Computed values

[PBEsol] As1 Be1 Ge2 Mg1 P3 (No. 1): mean distance from As to its 4 nearest neighbours = 2.421 Å
[PBEsol] beta-HfMo2O8 (C2/c), +2% biaxial strain in the (001) plane, other dimensions held: lowest optical phonon at the zone centre (negative if imaginary) = 69.03 cm⁻¹
[PET-OMAD-S+D3(BJ) (machine-learned potential)] Br5 Cl1 Cs2 Pb1 (No. 107): lowest optical phonon at the zone centre (negative if imaginary) = 31.17 cm⁻¹
[LDA] Cs1 Ge1 I6 Sb1 (No. 149) (remark: doubtful: it relaxed to a cell whose proportions differ from the given one's by over 8%; without LO-TO splitting): highest zone-center phonon = 169 cm⁻¹
[HISS] delafossite copper gallium oxide (No. 166), uniaxially strained by +0.8% along [0001]: calculated band gap = 3.3 eV; vs measured: unstrained CuGaO2 (R-3m): band gap 2.55 eV (powder, optical absorption)
[PBEsol+SOC] Pt1 Ru1 Sc2 (No. 123): density of states within about 0.2 eV of the Fermi level = 0.253 states/eV per atom
[r2SCAN] Al1 As1 In4 P4 (No. 44): lowest optical phonon at the zone centre (negative if imaginary) = 50.51 cm⁻¹, mean lattice thermal conductivity at 300 K = 23.30 W/(m K), mean lattice thermal conductivity at 300 K with a single isotope of each element = 23.35 W/(m K)
[PBEsol] Ge3 S1 Se2 Y6 (No. 12), -0.75% (001) biaxial strain: volume = 23 Å³ per atom
[r2SCAN+D3(BJ)] stibnite Sb2S3 (Pnma), +1% uniaxial strain along [001]: energy relative to the unstrained cell = 0.278 meV/atom, uniaxial stress, positive in tension = 0.351 GPa
[r2SCAN+rVV10] Br1 Cl2 K1 (No. 166), +4.5% [1-100]/[0001] shear strain: energy relative to the unstrained cell = -0.288 meV/atom, shear stress = -0.051 GPa
[B3PW91] Ag2 Cs1 K1 O4 (No. 5), -2% (001) biaxial strain: calculated smallest direct gap = 3.357 eV
[HSE06+D3(BJ)] S2 Se4 Sn2 Zr1 (No. 156), uniaxially strained by +2.4% along [0001]: volume = 24 Å³ per atom